{"compound": "TiNiCuAl", "space_group": "F-43m", "system": "at 8 GPa", "method": "rMS-RPBEl", "density of states within about 0.2 eV of the Fermi level [states/eV per atom]": 0.484, "mean Fermi velocity [10⁵ m/s]": 3.416}
{"compound": "CaLaNiCu", "space_group": "Amm2", "method": "DFT-HSE06", "density of states within about 0.2 eV of the Fermi level [states/eV per atom]": 0.594, "mean Fermi velocity [10⁵ m/s]": 3.983}
{"compound": "VAg intermetallic", "space_group": "P4/nmm", "method": "DFT-PBEsol", "density of states within about 0.2 eV of the Fermi level [states/eV per atom]": 0.960}
{"compound": "Sc2NbZn intermetallic", "space_group": "P4/mmm", "method": "TPSS", "density of states within about 0.2 eV of the Fermi level [states/eV per atom]": 0.859, "mean Fermi velocity [10⁵ m/s]": 3.007}
{"compound": "AuRhCuZn intermetallic", "space_group": "F-43m", "method": "MS2", "density of states within about 0.2 eV of the Fermi level [states/eV per atom]": 0.212, "mean Fermi velocity [10⁵ m/s]": 8.166}
{"compound": "In", "space_group": "I4/mmm", "system": "-1.5% biaxial strain in the (100) plane", "method": "DFT-PBEsol", "density of states within about 0.2 eV of the Fermi level [states/eV per atom]": 0.404, "mean Fermi velocity [10⁵ m/s]": 16.13, "Drude plasma energy (mean over directions) [eV]": 10.65, "resistivity times mean free path, ρλ (mean over directions) [10⁻¹⁶ Ω m²]": 7.245, "mean in-plane stress, positive in tension [GPa]": -1.028, "expt.": "unstrained In (I4/mmm): plasma energy = 10.9 eV (unrestricted Drude plus two-Lorentz fit)"}
{"compound": "3R-NbS2", "space_group": "R3m", "method": "GFN1-xTB (tight binding)", "remark": "doubtful: it relaxed to a cell whose proportions differ from the given one's by over 8%", "density of states within about 0.2 eV of the Fermi level [states/eV per atom]": 1.401, "mean Fermi velocity [10⁵ m/s]": 1.160}
{"compound": "zinc germanide Zn5Ge", "space_group": "C2/m", "system": "using the Pd5Ge cell parameters", "method": "DFT-r2SCAN", "density of states within about 0.2 eV of the Fermi level [states/eV per atom]": 0.308}
{"compound": "Sc2SbBi", "space_group": "P63/mmc", "method": "DFT (LDA)", "density of states within about 0.2 eV of the Fermi level [states/eV per atom]": 0.241, "shear modulus (Hill average) [GPa]": 39.53, "Young's modulus (Hill average) [GPa]": 100.5, "elastic constant C11 [GPa]": 107.9, "elastic constant C12 [GPa]": 48.82, "elastic constant C13 [GPa]": 57.98}
{"compound": "W2CoPt intermetallic", "space_group": "Pmm2", "method": "DFT-r2SCAN", "density of states within about 0.2 eV of the Fermi level [states/eV per atom]": 0.524, "mean Fermi velocity [10⁵ m/s]": 4.906, "Drude plasma energy (mean over directions) [eV]": 5.149, "resistivity times mean free path, ρλ (mean over directions) [10⁻¹⁶ Ω m²]": 9.999}
{"compound": "Al4NPAs2", "space_group": "P-42m", "method": "DFT (LDA)", "density of states within about 0.2 eV of the Fermi level [states/eV per atom]": 0.027, "shear modulus (Hill average) [GPa]": 52.83, "Young's modulus (Hill average) [GPa]": 134.0, "elastic constant C11 [GPa]": 145.8, "elastic constant C12 [GPa]": 71.58, "elastic constant C13 [GPa]": 72.21}
{"compound": "HfRhAu2 intermetallic", "space_group": "P4/mmm", "method": "DFT-HSE06", "density of states within about 0.2 eV of the Fermi level [states/eV per atom]": 0.574, "mean Fermi velocity [10⁵ m/s]": 3.820, "shear modulus (Hill average) [GPa]": 50.61, "Young's modulus (Hill average) [GPa]": 139.4, "elastic constant C11 [GPa]": 257.5, "elastic constant C12 [GPa]": 141.8}
{"compound": "Ge3Si2C", "space_group": "I-4m2", "system": "+1% biaxial strain parallel to (001)", "method": "GFN1-xTB (tight binding)", "density of states within about 0.2 eV of the Fermi level [states/eV per atom]": 0.050, "energy relative to the unstrained cell [meV/atom]": 1.688, "mean in-plane stress, positive in tension [GPa]": 1.374}
{"compound": "palladium nickel germanide PdNiGe", "space_group": "P4/nmm", "system": "+1.5% strain along [110], no Poisson relaxation", "method": "r²SCAN+rVV10", "density of states within about 0.2 eV of the Fermi level [states/eV per atom]": 0.163, "energy relative to the unstrained cell [meV/atom]": 2.547, "uniaxial stress, positive in tension [GPa]": 3.973}
{"compound": "HfTiZnCu", "space_group": "P4mm", "system": "on the lattice of HfTiAuCu", "method": "HISS", "density of states within about 0.2 eV of the Fermi level [states/eV per atom]": 0.248, "mean Fermi velocity [10⁵ m/s]": 6.597}
{"compound": "TaRu3 intermetallic", "space_group": "Pm-3m", "method": "LDA (VWN)", "density of states within about 0.2 eV of the Fermi level [states/eV per atom]": 1.121, "mean Fermi velocity [10⁵ m/s]": 4.823}
{"compound": "LaPtCu2 intermetallic", "space_group": "R3m", "system": "using the LaNiCu2 cell parameters", "method": "DFT-PBEsol", "density of states within about 0.2 eV of the Fermi level [states/eV per atom]": 0.435, "mean Fermi velocity [10⁵ m/s]": 4.507}
{"compound": "TaWSe2Te2", "space_group": "P-6m2", "method": "DFT-HSE06", "density of states within about 0.2 eV of the Fermi level [states/eV per atom]": 0.477}
{"compound": "CaAu5Zn intermetallic", "space_group": "I-4m2", "system": "using the SrAu5Zn cell parameters", "method": "DFT-PBEsol", "remark": "doubtful", "density of states within about 0.2 eV of the Fermi level [states/eV per atom]": 0.390}
{"compound": "Ti2CO", "space_group": "R3m", "method": "N12", "density of states within about 0.2 eV of the Fermi level [states/eV per atom]": 0.228, "mean Fermi velocity [10⁵ m/s]": 2.868}
{"compound": "magnesium copper phosphide Mg2Cu3P", "space_group": "R-3m", "method": "DFT-r2SCAN", "density of states within about 0.2 eV of the Fermi level [states/eV per atom]": 0.244}
{"compound": "copper iridium germanide Cu3Ir4Ge2", "space_group": "P-3m1", "method": "r²SCAN+SOC", "density of states within about 0.2 eV of the Fermi level [states/eV per atom]": 0.538}
{"compound": "ZrNbV4 intermetallic", "space_group": "F-43m", "system": "+1% strain along [111], no Poisson relaxation", "method": "rVV10", "density of states within about 0.2 eV of the Fermi level [states/eV per atom]": 1.836}
{"compound": "palladium nickel oxide PdNiO2", "space_group": "R-3m", "method": "DFT-r2SCAN", "density of states within about 0.2 eV of the Fermi level [states/eV per atom]": 0.583, "mean Fermi velocity [10⁵ m/s]": 3.098}
{"compound": "Nb2NiSi2", "space_group": "Immm", "method": "SCAN", "density of states within about 0.2 eV of the Fermi level [states/eV per atom]": 0.262}
{"compound": "CoCu5", "space_group": "P4/mmm", "system": "on the lattice of CoPt5", "method": "DFT-HSE06", "density of states within about 0.2 eV of the Fermi level [states/eV per atom]": 0.322, "spin polarisation near the Fermi level [%]": -15.21, "largest spin moment on one atom [μB]": 2.476}
{"compound": "Ru2Ga3 intermetallic", "space_group": "I4/mmm", "system": "+1.5% uniaxial deformation along [100]", "method": "DFT-HSE06", "density of states within about 0.2 eV of the Fermi level [states/eV per atom]": 0.267, "energy relative to the unstrained cell [meV/atom]": 2.322, "uniaxial stress, positive in tension [GPa]": 3.561}
{"compound": "zirconium titanium boride ZrTiB4", "space_group": "P6/mmm", "method": "r²SCAN+rVV10", "density of states within about 0.2 eV of the Fermi level [states/eV per atom]": 0.119, "Drude plasma energy (mean over directions) [eV]": 4.097, "Drude plasma energy (in the basal plane) [eV]": 4.279, "Drude plasma energy (along c) [eV]": 3.706, "resistivity times mean free path, ρλ (mean over directions) [10⁻¹⁶ Ω m²]": 22.65, "resistivity times mean free path, ρλ (in the basal plane) [10⁻¹⁶ Ω m²]": 20.22}
{"compound": "YSc2InN", "space_group": "P4/mmm", "system": "+1.5% uniaxial strain along [110], other dimensions held", "method": "DFT-r2SCAN", "density of states within about 0.2 eV of the Fermi level [states/eV per atom]": 0.481, "energy relative to the unstrained cell [meV/atom]": 3.048, "uniaxial stress, positive in tension [GPa]": 3.301}
{"compound": "TaNi6Sn intermetallic", "space_group": "P4/mmm", "method": "EV93", "density of states within about 0.2 eV of the Fermi level [states/eV per atom]": 0.571}
{"compound": "In2Ga3P3Bi2", "space_group": "R3m", "method": "optB86b-vdW", "density of states within about 0.2 eV of the Fermi level [states/eV per atom]": 0.132}
{"compound": "Mg3Ag2Zn", "space_group": "Cmmm", "method": "DFT-HSE06", "density of states within about 0.2 eV of the Fermi level [states/eV per atom]": 0.246}